C18H16 (P21/c): calculated and measured properties

Volume. Calculations give 8.59 Å³/atom with r²SCAN+rVV10. In the lab it is 9.89 Å³/atom (300 K, diffraction).